First-principles data

At the GGA-PBEsol level, wurtzite MgO (space group P63mc) (at 3 GPa) shows a static permittivity of 6.8. Experimentally, MgO (NaCl type, Fm-3m) at ambient pressure has a static permittivity of 10 (at 1 MHz).

According to GGA-PBE, orthorhombic WNbO4 (space group Cmmm) has an energy of formation of -2.16 eV/atom.

At the GW (G0W0@LDA) level, cubic perovskite barium titanate (-0.75% biaxial strain in the (001) plane) shows a calculated smallest direct gap of 3.284 eV. As measured, unstrained BaTiO3 (Pm-3m) has a band gap of 3.41 eV (thermal gap from high-temperature equilibrium conductivity (above 600 C), conductivity minimum vs PO2).

At the GGA-PBEsol level, rhombohedral ordered Sc0.75Al0.25N (space group R-3m) (+2% uniaxial strain along [11-20], other dimensions held) (remark: doubtful: the gap is so narrow that the bands may be crossed or inverted) shows a calculated band gap of 0.12 eV.

According to rev-vdW-DF2, hexagonal BAs (boron arsenide) (space group P63/mmc) has a lowest optical phonon at the zone centre (negative if imaginary) of 32.26 cm⁻¹.

At the HSE06@PBE level, alpha-cristobalite silica (space group P41212) shows a calculated band gap of 7.43 eV. Experiment gives SiO2 (amorphous, fused silica) a band gap of 8.9 eV.

At the MACE-MPA-0 (machine-learned potential) level, hexagonal AlInO3 (space group P63/mmc) (+1% biaxial strain in the (0001) plane) shows an energy relative to the unstrained cell of 2.100 meV/atom and a mean in-plane stress, positive in tension of 2.935 GPa.

At the rVV10 level, tetragonal CdNiSb3 (space group I4mm) (on the lattice of PtCdSb3) (remark: doubtful) shows a density of states within about 0.2 eV of the Fermi level of 0.587 states/eV per atom.

At the GGA-PBEsol level, hexagonal ordered Mg0.5Cd0.5C6 (space group P6/mmm) (remark: doubtful) shows a lattice constant c of 10.29 Å.

According to PET-MAD-S 1.6 (machine-learned potential), tetragonal ordered Hf0.75Ti0.25N (space group I4/mmm) (+1.2% biaxial strain in the (001) plane) has an energy relative to the unstrained cell of 5.672 meV/atom and a mean in-plane stress, positive in tension of 6.558 GPa.

At the LDA level, rhombohedral ordered Ge0.2Si0.8 (space group R3m) (+1% uniaxial strain along [0001]) shows a mean electron mass of 0.27 m_e.

At the GGA-PBE level, hexagonal SnTa2 (space group P63/mmc) (on the lattice of Ta2Ga) shows a density of states within about 0.2 eV of the Fermi level of 0.751 states/eV per atom.

At the GGA-PBEsol level, trigonal ScYLa2O6 (space group P3m1) shows a volume of 14.0 Å³/atom.

At the GGA-PBE level, orthorhombic Ni2GeAs (space group Pmmn) shows a largest spin moment on one atom of 0.000 μB.

At the GGA-PBE level, vacancy-ordered double perovskite rubidium hexachlorotellurate (remark: without LO-TO splitting) shows a top optical phonon of 276 cm-1. In experiments on it, the highest zone-centre phonon is 300 cm⁻¹ (powder, Raman).

According to GGA-PBE, monoclinic ordered Sc0.25In0.25Al0.5N (space group Pm) has a calculated band gap of 2.17 eV.